## trigonal H2P2ZrO6 (P-3)
rVV10 results
volume: 12.6 Å3/atom
experiment: H2P2ZrO6 (P-3m1): volume = 12.89 Å³/atom (diffraction)